Simulation summary

With revPBE, we obtain for WB4 (P63/mmc) an incompressibility of 288 GPa. When WB4 (hexagonal hP10, P63/mmc) is measured, the bulk modulus is 262.5 GPa (single crystal, 295 K, single-crystal X-ray diffraction under pressure to 54 GPa).
With RPA, we obtain for C15 YAl2 (using the r²SCAN-relaxed structure) an incompressibility of 81 GPa. When YAl2 (Fd-3m) is measured, the bulk modulus is 80 GPa.
Calculations on C (Fd-3m) with optB88-vdW yield an incompressibility of 431 GPa. When it is measured, the bulk modulus is 443 GPa (diamond, 298 K).
Calculations on Cs2HgCl4 (Pnma) with r2SCAN+D4 yield an incompressibility of 11 GPa.
Calculations on m-ZrO2 with HSEsol yield an incompressibility of 199 GPa. Experiment gives it a bulk modulus of 187 GPa (single crystal, average of single-crystal elastic constants from Brillouin scattering).
Calculations on layered LiCoO2 with r2SCAN+U, Reuss's bound at 300 K yield an incompressibility of 148 GPa. In the lab, it shows a bulk modulus of 141 GPa (layered rhombohedral (O3), powder, 300 K, high-pressure synchrotron XRD).
Calculations on pyrite-type PtSb2 (Pa-3) with revPBE yield an incompressibility of 99 GPa.
Calculations on bcc V with r2SCAN+rVV10 yield an incompressibility of 198 GPa. Measurements on V (Im-3m) find a bulk modulus of 160 GPa (298 K).
Calculations on AlB2-type TiB2 (P6/mmm) with rev-vdW-DF2 yield an incompressibility of 257 GPa. When it is measured, the bulk modulus is 260 GPa (powder, high-pressure X-ray diffraction).
Calculations on L10 NbIr with vdW-DF3-opt2 yield an incompressibility of 273 GPa. Measurements on NbIr (P4/mmm) find a bulk modulus of 301 GPa (CuAu type).
Calculations on rock-salt AgCl (Fm-3m) with vdW-DF-cx yield an incompressibility of 54 GPa. When it is measured, the bulk modulus is 42 GPa (300 K, isothermal, from elastic constants).
With rev-vdW-DF2, we obtain for aluminate sodalite Ca4Al6WO16 (I-43m) an incompressibility of 84 GPa. Experiment gives Ca4Al6WO16 (sodalite type) a bulk modulus of 59 GPa.